First-principles data

r2SCAN+D3(BJ) run on Br3 Rh1 Te6 in R-3c finished: cell parameter a = 14.78 Å, unit-cell edge length c = 9.816 Å [experiment: a = 14.619 Å (single crystal, 293 K, single-crystal X-ray diffraction)]
r2SCANh run on B1 O5 P1 Sr1 in P31, Ge dopant on a P site, 1 in 9 (remark: doubtful: the cell isn't fully relaxed) finished: calculated maximum bandgap in the neighbourhood of the Fermi energy = 5.945 eV, calculated E_LUMO − E_HOMO = 1.167 eV, total magnetization of the cell = 1 Bohr magnetons, max. atomic spin moment m_s = 0.348 Bohr magnetons
PBEsol run on Mo1 Ta8 V1 in Cm finished: electronic density of states near the Fermi level (within about 0.4 eV) = 1.233 states/eV per atom, mixing energy relative to V9Mo and Ta9Mo in the C2/m structure = 16.84 meV per atom
r2SCAN run on chalcopyrite ZnSnAs2 in I-42d, Mo substituting for Sn, 1 in 8 finished: calculated maximum bandgap in the neighbourhood of the Fermi energy = 0.564 eV, calculated E_LUMO − E_HOMO = 0.564 eV [experiment: undoped ZnSnAs2 (I-42d): band gap 0.7 eV]
LDA run on Ta2WC3 in I4/mmm, (001) surface, 13.2 Å film (remark: doubtful: it includes the strain energy of another functional's geometry) finished: surface energy σ = 1.71 J/m²
rVV10 run on Hf3 Se9 Te1 Ti2 in P3m1 finished: electronic density of states near the Fermi level (within about 0.4 eV) = 0.278 states/eV per atom
LDA run on Au1 Pd1 V1 (110) surface in I4mm, 3.9 Å film (remark: doubtful) finished: total magnetic moment per atom = 0.46 Bohr magnetons per atom
N12 run on Heusler ScCu2Al, W dopant on a Sc site, 1 in 8 (remark: doubtful: it includes the strain energy of another functional's geometry) finished: energy of substitution = 2.11 eV
PBEsol run on In11 Ti5 in P4mm, Ge dopant on an In site (site 6 of 7), 1 in 22 finished: electronic density of states near the Fermi level (within about 0.4 eV) = 0.577 states/eV per atom
SevenNet-0 (machine-learned potential) run on Mo1 Pd3 in I4/mmm (remark: without LO-TO splitting) finished: highest phonon wavenumber at q = 0 (without LO–TO splitting) = 176 cm⁻¹
HISS run on Eu1 In4, film with its surfaces parallel to the (110) planes, about 9 Å thick, with Tl for the outermost In (remark: doubtful) finished: spin polarization P close to the Fermi level = -0.39 %
LDA run on BaSi2 in P4332, (001) surface, 15.0 Å film finished: workfunction = 3.25 eV
rVV10 run on Mo1 S2 Se2 V1 in P-6m2, Al dopant on a Mo site, 1 in 4 finished: cell parameter a = 3.314 Å, unit-cell edge length c = 12.49 Å, mean dopant–neighbour distance over the 6 closest atoms = 2.561 Å, ΔV_atom/V_atom = 1.326 %
HSE06 run on C7 Hf3 Nb3 Ti1 in Cm, neutral C vacancy (site 2 of 7), 42-atom cell finished: electronic density of states near the Fermi level (within about 0.4 eV) = 0.194 states/eV per atom
PBEsol run on Cd1 Mg3 Se4 in P-43m finished: CBM effective mass = 0.16 m0
PBEsol run on Au5 La1 in P6/mmm finished: electronic density of states near the Fermi level (within about 0.4 eV) = 0.546 states/eV per atom
r2SCAN run on Ge1 La6 S2 Te3 in C2/m, P dopant on a Te site (site 2 of 2), 1 in 9 finished: electronic density of states near the Fermi level (within about 0.4 eV) = 0.448 states/eV per atom
r2SCAN run on Sc4InS2 in P21/m, Se substituting for S, 1 in 8 finished: cell parameter a = 3.702 Å, b = 12.68 Å, unit-cell edge length c = 6.482 Å, mean dopant–neighbour distance over the 6 closest atoms = 2.642 Å, ΔV_atom/V_atom = 1.139 %
PBEsol run on Fe1 Ge1 Hf1 in I4/mmm finished: average volume per atom = 15.3 A^3/atom
r2SCAN+rVV10 run on Ge2 Hf1 Ni4 Si2 Zr2 in Immm finished: average volume per atom = 14.3 A^3/atom
PBEsol run on Fe3CoPtNi3 in P4mm, Pd substituting for Ni (next to 4 Fe, 4 Ni and 4 Pt), 1 in 12 finished: electronic density of states near the Fermi level (within about 0.4 eV) = 0.993 states/eV per atom, spin polarization P close to the Fermi level = -30.66 %, total magnetization of the cell = 46.23 Bohr magnetons, max. atomic spin moment m_s = 2.711 Bohr magnetons
PET-OMAD-S (machine-learned potential) run on Ir1 La8 Pt5 in I-4, neutral La vacancy (next to 3 Pt), 28-atom cell, from the pure elements finished: defect formation enthalpy ΔH_f = 1.81 eV
r2SCAN+rVV10 run on Ni3P in Cmcm, (001) surface, 9.9 Å film finished: electronic density of states near the Fermi level (within about 0.2 eV) = 0.577 states/eV per atom
PBEsol+DMFT run on Co1 Ti1 in Pm-3m, vanadium dopant on a Co site, 1 in 16 finished: highest long-lived on-site d-electron moment in the paramagnetic (PM) phase = 0.485 Bohr magnetons, maximum instantaneous local moment of a d shell = 1.847 Bohr magnetons